crystal, symmetry, functional, remark, volume [Å³/atom], measured
NiWO4, P2/c, PBEsol, not the ground state, 10.4, volume 10.65 Å³/atom (diffraction)